Calculated properties

AgBAs₂S₅ (P2, #3) by r²SCAN → volume per atom 25.0 Å^3/atom
PbO (R3) by r2SCAN+rVV10 → volume per atom 19.7 Å^3/atom; vs experiment: PbO (P4/nmm): volume 19.88 Å³/atom (300 K, diffraction)
LaPt2Pb (P63/mmc) by r²SCAN → volume per atom 22.8 Å^3/atom
AlSiP₃ (Pnma, #62) by r²SCAN → volume per atom 17.8 Å^3/atom; vs experiment: volume 17.61 Å³/atom (diffraction)
Er₅C₂N₂ (R3̄m, #166) by r²SCAN → volume per atom 17.2 Å^3/atom
Tl₃Fe₂Mo₂O₁₃ (Cm, #8) by r2SCAN+U → volume per atom 13.5 Å^3/atom
Sc₃Ti₂AlGe₂ (Cmcm, #63) by PBE → volume per atom 18.9 Å^3/atom
Hf₃As₆O₁₉F₄ (P1, #1) by r2SCAN+rVV10 → volume per atom 15.4 Å^3/atom
SnAsSe3 (R3m) by r2SCAN+rVV10 → volume per atom 24.4 Å^3/atom
VW₄S₈Cl₂ (P3̄m1, #164) by r2SCAN+rVV10 → volume per atom 18.4 Å^3/atom
CrHf(BO₃)₂ (P1̄, #2) by r2SCAN+U → volume per atom 10.3 Å^3/atom
Cs3Sb2Br9 (P-3m1) by r2SCAN+rVV10 → volume per atom 36.7 Å^3/atom; vs experiment: volume 37.80 Å³/atom (diffraction)